- Co3Pd2Ni2 [R3m]: LDA electronic density of states near the Fermi level (within about 0.2 eV) 1.380 states/eV per atom, spin polarization P close to the Fermi level -72.05 %, largest on-site spin moment 1.749 Bohr magnetons
- fct iron platinum, under 1.5 GPa pressure: PBEsol electronic density of states near the Fermi level (within about 0.2 eV) 0.635 states/eV per atom, ⟨v$_{F}$⟩ 5.096 10⁵ m/s, spin polarization P close to the Fermi level -33.82 %, largest on-site spin moment 2.874 Bohr magnetons [lab value: FePt (P4/mmm): ordered moment 2.8 μB (for Fe, by neutron diffraction, on a bulk sample)]
- trigonal AlB$_{3}$N$_{3}$As [P3m1]: LDA electronic density of states near the Fermi level (within about 0.2 eV) 0.226 states/eV per atom
- TaWS4 [P-6m2]: rev-vdW-DF2 electronic density of states near the Fermi level (within about 0.2 eV) 0.394 states/eV per atom
- V$_{2}$CP MAX phase: r2SCAN electronic density of states near the Fermi level (within about 0.2 eV) 0.414 states/eV per atom
- trigonal ordered HfS$_{0.5}$SeTe$_{0.5}$ [P3m1], under 2 GPa pressure: PBE electronic density of states near the Fermi level (within about 0.2 eV) 0.217 states/eV per atom
- hexagonal ReSTe [P$\bar{6}$m2]: optB88-vdW electronic density of states near the Fermi level (within about 0.2 eV) 0.859 states/eV per atom
- trigonal Pb$_{5}$C$_{3}$Ge$_{2}$ [P3m1], under 1.5 GPa pressure: LDA electronic density of states near the Fermi level (within about 0.2 eV) 0.291 states/eV per atom